1. intermetallic AlCu (P4/mmm), biaxially strained by +2.25% in the (001) plane: DFT-PBEsol out-of-plane strain normal to (001) -2.999 %
2. CaTiO3 (Pm-3m), on the lattice of CaSnO3: GW (G0W0 from LDA) theoretical band-gap energy 3.02 eV [measured: unstrained CaTiO3 (Pnma): band gap = 3.5 eV (approximate value)]
3. intermetallic AgCu2Al3 (P4/mmm): PET-OMat-S (machine-learned potential) mean atomic volume 14.5 Å³ per atom
4. intermetallic TiAg3 (Pm-3m): DFT-r2SCAN (remark: doubtful: it includes the strain energy of another functional's geometry) E_form 0.20 eV/atom
5. ordered Zr0.5Hf0.5O2 (P2_1/c): MACE-MPA-0+D3(BJ) (machine-learned potential) E_form -3.64 eV/atom
6. ordered IrPtGe0.5Si1.5 (Pm), biaxially strained by -1% in the (001) plane: DFT-r2SCAN theoretical band-gap energy 0.00 eV
7. cubic perovskite ZrCaO3: GW (G0W0 from PBE) theoretical lowest direct band-gap energy E_dir 5.187 eV
8. GeSc2Te4 (I-4m2): PW91 mean atomic volume 29.5 Å³ per atom
9. Si3GeSn2 (Cm), uniaxial strain ∥ [001]: -0.75%: DFT-PBEsol lattice parameter a 21.34 Å, cell length b 4.137 Å, cell length c 7.113 Å, mass per unit volume 4.420 g/cm3, mean distance to the closest neighbouring atom 2.453 Å, minimum first-shell distance around Sn 2.529 Å
10. ordered Mg0.25Cd0.5Zn0.25Se (Amm2): PET-OMAD-S+D3(BJ) (machine-learned potential) E_form -0.67 eV/atom
11. cobalt manganese phosphide CoMnP (P-62m), uniaxial strain ∥ [1-100]: -0.75%: DFT-PBEsol lattice parameter a 5.739 Å, cell length c 3.397 Å, mass per unit volume 7.412 g/cm3, mean distance to the closest neighbouring atom 2.238 Å, minimum first-shell distance around Co 2.173 Å, distance from Co to its farthest first-shell neighbor 2.250 Å
12. cadmium zinc sulfide Cd5ZnS6 (P3m1), biaxially strained by +1% in the (0001) plane: DFT-PBEsol wavenumber of the lowest-lying optical phonon at the Brillouin zone centre (negative if imaginary) 27.06 cm-1
13. molybdenum telluride MoTe2, isolated sheet, -3% in-plane biaxial strain: BLYP density of states N(E) averaged over approximately E_F ± 0.2 eV 0.210 states/eV per atom, strain energy E_s 24.01 meV atom⁻¹, average in-plane stress σ_2D (+ tensile, − compressive) -3.414 N/m
14. Cd4MgTe5 (Imm2): DFT-PBE harmonic average of the effective mass of holes over crystal directions 0.222 m_e
15. RuPd3Si8 (C2/m), at 4.5 GPa: DFT-PBEsol density of states N(E) averaged over approximately E_F ± 0.4 eV 0.223 states/eV per atom
16. SbNbC2, sheet, -1.2% uniaxial strain in its plane, at right angles to a shortest lattice vector: GLLB-SC electron effective mass m* 0.25 m_e
17. Li2SbVO6 (R-3), on the lattice of Li2SbNbO6: vdW-DF-C09 (remark: without LO-TO splitting) ω_max(Γ) 715 cm-1
18. Mn4Sn2CN (P-3m1): DFT-PBEsol mass per unit volume 8.258 g/cm3, mean distance to the closest neighbouring atom 2.172 Å, lattice parameter a 3.027 Å, cell length c 12.25 Å, avg. NN distance at the Mn site (3 neighbors) 1.977 Å
19. alpha-Fe: CHGNet 0.3.0 (machine-learned potential) mean atomic volume 11.5 Å³ per atom [measured: volume = 11.73 Å³/atom (diffraction)]
20. Ta2AsP (Imm2), +2.25% uniaxial strain along [100], other dimensions held: DFT-PBEsol (remark: doubtful) density of states N(E) averaged over approximately E_F ± 0.2 eV 0.146 states/eV per atom
21. platinum palladium nickel silicide PtPdNi2Si4 (Pm), biaxially strained by -1% in the (100) plane: DFT-PBE distance from Pt to its farthest first-shell neighbor 2.844 Å, out-of-plane strain normal to (100) 0.889 %
22. AlBNAs (Pmm2), in the unit cell of AlBNP: LAK density of states N(E) averaged over approximately E_F ± 0.2 eV 0.158 states/eV per atom, mean carrier speed at the Fermi energy 9.102 10⁵ m/s
23. tungsten rhenium oxide WReO6 (P4/mmm), external pressure of 12 GPa: DFT-PBEsol (V − V_0)/V_0 -4.231 %
24. HfZrTiN3 (C2/m), +0.5% biaxial strain in the (001) plane: DFT-r2SCAN mean atomic volume 11.2 Å³ per atom
25. Ru3NiSi8 (Pmmm): LAK density of states N(E) averaged over approximately E_F ± 0.4 eV 0.352 states/eV per atom
26. ordered Mg0.75Zn0.25S0.75Se0.25 (Pmm2), biaxially strained by -1% in the (001) plane: DFT-PBEsol (remark: without LO-TO splitting) ω_max(Γ) 356 cm-1
27. AuC6 (P6/mmm), at 3 GPa: DFT-PBEsol density of states N(E) averaged over approximately E_F ± 0.2 eV 0.139 states/eV per atom
28. HfTiSe2Te2, sheet, +1.5% uniaxial strain along a shortest lattice vector: DFT-PBEsol (remark: doubtful) vacuum work function 4.93 eV
29. zircon-type YPO4, strained +2.25% in shear between [100] and [001]: DFT-PBEsol strain energy E_s 1.384 meV atom⁻¹, tangential stress 1.649 GPa
30. ordered AlP0.5Sb0.5 (R3m), uniaxial strain ∥ [0001]: -1%: WC electron effective mass m* 0.14 m_e
31. Li2H6SeSO10 (P1): DFT-PBEsol electron effective mass m* 0.89 m_e
32. cadmium indium sulfide CdIn2S4 (Fd-3m): DFT-PBEsol E_form -0.63 eV/atom